Simulation summary

Q: What does r2SCAN meta-GGA give for Zr2Hf2C3N (R-3m)?
A: The mean atomic volume is 12.6 Å^3/atom.

Task: estimate the PET-OMat-S (machine-learned potential) result for VZr3C4 (Pm-3m) ((110) in-plane biaxial strain of +2%).
Answer: mean atomic volume 12.5 Å^3/atom

Q: What does PET-OMAD-S (machine-learned potential) give for Al2Ga (C2/c) (under an applied pressure of 12 GPa)?
A: The mean atomic volume is 14.6 Å^3/atom.

Q: What does GFN1-xTB (tight binding) give for In4SbAs3 (P-43m)?
A: The mean atomic volume is 29.7 Å^3/atom.

Task: estimate the PET-MAD-S 1.6 (machine-learned potential) result for PtCuAsS2 (Cmc21) (-1.2% uniaxial strain along [010]).
Answer: mean atomic volume 17.5 Å^3/atom
In the lab, unstrained PtCuAsS2 (Cmc21) shows a volume of 17.45 Å³/atom (diffraction).

Q: What does PBE+D4 give for Al2LaCsAs2 (Pm)?
A: The mean atomic volume is 34.0 Å^3/atom.

Q: What does PET-OMat-S+D3(BJ) (machine-learned potential) give for MoWS3Se (P3m1)?
A: The mean atomic volume is 18.1 Å^3/atom.

Q: What does DFT (PBEsol) give for HgB2CSi (Pmn21)?
A: The mean atomic volume is 13.5 Å^3/atom.

Task: estimate the r2SCAN meta-GGA result for Nb2Ti3ZrN6 (P4/mmm) (+3% axial strain in the [100] direction).
Answer: mean atomic volume 10.6 Å^3/atom

Task: estimate the rSCAN result for Ni2Ti2HfSi3 (Pm) ((001) in-plane biaxial strain of +3%).
Answer: mean atomic volume 14.6 Å^3/atom

Task: estimate the r2SCAN+D3(BJ) result for Pd2Ru3Ge2Si3 (Cmmm) (under an applied pressure of 3 GPa).
Answer: mean atomic volume 13.1 Å^3/atom

Q: What does DFT-LDA give for Ni2Co3Si10 (R-3m) ((11-20) in-plane biaxial strain of -1.5%)?
A: The mean atomic volume is 12.2 Å^3/atom.

Q: What does GFN1-xTB (tight binding) give for PbSi2N4 (Pm)?
A: The mean atomic volume is 12.7 Å^3/atom.

Task: estimate the optB88-vdW result for W2TiTa (Pmmm).
Answer: mean atomic volume 16.5 Å^3/atom

Task: estimate the PET-OMat-S+D3(BJ) (machine-learned potential) result for Na2Sb4O11 (R-3c) ((10-10) in-plane biaxial strain of +1%).
Answer: mean atomic volume 12.2 Å^3/atom

Task: estimate the PET-MAD-S 1.6+D3(BJ) (machine-learned potential) result for Al2YLaO6 (R32).
Answer: mean atomic volume 10.4 Å^3/atom

Task: estimate the r2SCAN meta-GGA result for B1 indium nitride.
Answer: mean atomic volume 12.6 Å^3/atom
When InN (P63mc) is measured, the volume is 15.39 Å³/atom (diffraction).

Q: What does MACE-MPA-0 (machine-learned potential) give for V4CN3 (P3m1) (-0.75% axial strain in the [11-20] direction) (remark: doubtful: it relaxed to a cell whose proportions differ from the given one's by over 8%)?
A: The mean atomic volume is 10.8 Å^3/atom.

Q: What does vdW-DF-C09 give for ZrHf2SSe5 (P3m1) ((0001) in-plane biaxial strain of +1.6%)?
A: The mean atomic volume is 24.8 Å^3/atom.

Q: What does EAM (force field) give for Ni2PdCo (I4/mmm)?
A: The mean atomic volume is 12.1 Å^3/atom.

Task: estimate the DFT-LDA result for AlIn2P3 (P3m1).
Answer: mean atomic volume 23.0 Å^3/atom

Task: estimate the DFT (PBE) result for Mn6HfGe4Si2 (P6/mmm).
Answer: mean atomic volume 13.7 Å^3/atom

Q: What does DFT (PBE) give for α-manganese telluride (P63/mmc)?
A: The mean atomic volume is 23.2 Å^3/atom.
As measured, MnTe (P63/mmc) has a volume of 25.20 Å³/atom (diffraction).

Q: What does r2SCAN meta-GGA give for body-centered cubic ruthenium?
A: The mean atomic volume is 14.0 Å^3/atom.
Measurements on Ru (P63/mmc) find a volume of 13.55 Å³/atom (diffraction).